compound; symmetry; system; method; remark; result; experimental value
NbMo3Se7Te; P3m1; +1% biaxial strain in the (0001) plane; rev-vdW-DF2; doubtful: the average over energy may be far from the value at the Fermi level itself, and can even change the other way; DOS near E_F (about ±0.4 eV) 0.276 states/eV per atom; -
In₂Al₄N₃As₃; P3m1; +3% shear strain between [0001] and [1-100]; HSE06; -; DOS near E_F (about ±0.4 eV) 0.043 states/eV per atom; -
WMo₃O₈; Immm; on the lattice of WTi3O8; PBEsol; -; DOS near E_F (about ±0.4 eV) 0.484 states/eV per atom; -
FeAl; Pnma; -; PBEsol+SOC; -; "DOS near E_F (about ±0.4 eV) 0.782 states/eV per atom; highest spin moment of any atom 1.886 μB; maximum magnitude of the site-projected orbital moment 0.056 μB"; FeAl (Pm-3m): ordered moment 0 μB (for Fe)
NbMn₂Ga; Fm3̄m; no spin; MVS; -; DOS near E_F (about ±0.4 eV) 1.343 states/eV per atom; -
Ga6PSb5; Pmmm; -; LDA (VWN); -; DOS near E_F (about ±0.4 eV) 0.487 states/eV per atom; -
Mn₂Pd₃Al; P4mm; no spin; WC; -; DOS near E_F (about ±0.4 eV) 1.425 states/eV per atom; -
Re₄S₂Te₃Se₃; Pm; -; rVV10; -; "DOS near E_F (about ±0.4 eV) 0.355 states/eV per atom; Voigt–Reuss–Hill shear modulus 27.77 GPa; Young's modulus E in the Hill approximation 70.36 GPa; isotropic Poisson ratio (VRH) 0.267"; -
NbVPt₁₄; P1̄; -; r2SCAN; -; DOS near E_F (about ±0.4 eV) 0.857 states/eV per atom; -
HfZr₂Co₉; R3̄m; +2% biaxial strain in the (0001) plane; r2SCAN; -; "DOS near E_F (about ±0.4 eV) 1.464 states/eV per atom; elastic strain energy 13.35 meV per atom; mean in-plane stress σ_∥ (positive = tensile) 7.914 GPa"; -
Ir4SiGe; Pmn21; +1.8% shear strain between [100] and [001]; r2SCAN; -; "DOS near E_F (about ±0.4 eV) 0.481 states/eV per atom; elastic strain energy 1.527 meV per atom; stress in shear 1.966 GPa"; -
FePd8Cu2; C2/m; -2% biaxial strain in the (001) plane; PBEsol; -; "DOS near E_F (about ±0.4 eV) 0.981 states/eV per atom; DOS spin polarization near E_F -16.78 %; highest spin moment of any atom 3.321 μB; elastic strain energy 10.20 meV per atom; mean in-plane stress σ_∥ (positive = tensile) -6.080 GPa"; -